Simulation summary

GW (G₀W₀@r²SCAN) run on cubic PtN2 in #205, +2.4% biaxial strain in the (001) plane finished: calculated band gap = 1.62 eV
TASK run on orthorhombic Cd2Mg2SeTe3 in #42 finished: calculated band gap = 2.86 eV
LDA run on rhombohedral AsP3 in #146 finished: calculated band gap = 0.46 eV
r2SCAN run on rhombohedral AlIn4P3As2 in #160 finished: calculated band gap = 0.83 eV
RS-DDH run on tetragonal MgGeN2 in #122, at 6 GPa finished: calculated band gap = 4.54 eV; vs measured: MgGeN2 (Pna21): band gap = 4.28 eV (film, optical transmittance)
AM05 run on rhombohedral Mg2STe in #160, +1.5% biaxial strain in the (0001) plane finished: calculated band gap = 1.61 eV
DD-RSH-CAM run on solid hydrogen peroxide (HO) in P41212 finished: calculated band gap = 11.19 eV
HSE06 run on Li2Al2SeTe3 in P3m1 finished: calculated band gap = 0.00 eV